{"formula": "Fe2CrCSn", "sg": "P4/mmm", "case": "+2% (001) biaxial strain, out-of-plane dimension fixed", "xc": "DFT-HSE06", "theoretical electronic band gap [eV]": 0.0}
{"formula": "AlGa3Te6", "sg": "R-3", "xc": "HSEsol", "theoretical electronic band gap [eV]": 0.0}
{"formula": "AlB3NP3", "sg": "Pm", "xc": "DFT-PBEsol", "theoretical electronic band gap [eV]": 0.0}
{"formula": "Cs2CdTe2", "sg": "Ibam", "xc": "DFT-HSE06", "theoretical electronic band gap [eV]": 2.7}
{"formula": "MgPt4PdSb", "sg": "P4/mmm", "case": "ε_biax = +0.75% in the (001) plane", "xc": "HSEsol", "theoretical electronic band gap [eV]": 0.0}
{"formula": "Rb2Ge2Se5", "sg": "P21/c", "xc": "vdW-DF-C09", "theoretical electronic band gap [eV]": 1.5}
{"formula": "Ga4NP3", "sg": "P3m1", "xc": "r2SCAN+D3(BJ)", "theoretical electronic band gap [eV]": 0.0}
{"formula": "KNa4Cl5", "sg": "Immm", "xc": "DFT (LDA)", "theoretical electronic band gap [eV]": 4.9}
{"formula": "CrAu3", "sg": "Pm-3m", "case": "parallel spin configuration", "xc": "DFT-HSE06", "theoretical electronic band gap [eV]": 0.0}
{"formula": "PuH3", "sg": "P63/mmc", "xc": "DFT-PBEsol", "theoretical electronic band gap [eV]": 0.0}
{"formula": "InSb", "sg": "Cmcm", "case": "+4.5% shear strain between [010] and [100]", "xc": "DFT-HSE06", "theoretical electronic band gap [eV]": 0.0, "experimental value": "unstrained InSb (zincblende, F-43m): band gap 0.17 eV (300 K)"}
{"formula": "Fe3CoPdMn", "sg": "P3m1", "case": "at 20 GPa", "xc": "DFT-PBEsol", "theoretical electronic band gap [eV]": 0.0}
{"formula": "CuRhF6", "sg": "R-3", "xc": "DFT-HSE06", "theoretical electronic band gap [eV]": 1.0}
{"formula": "Na2LaSbSe4", "sg": "P2/m", "xc": "DFT-PBEsol", "theoretical electronic band gap [eV]": 1.0}
{"formula": "MgLi2SnSe4", "sg": "I-4", "xc": "DFT-r2SCAN", "theoretical electronic band gap [eV]": 2.3, "experimental value": "MgLi2SnSe4 (orthorhombic diamond-like, Pmn21): band gap 2.62 eV (powder, 300 K, UV-vis-NIR diffuse reflectance)"}
{"formula": "C8H26Al2N4", "sg": "P-1", "xc": "r2SCANh", "theoretical electronic band gap [eV]": 4.8}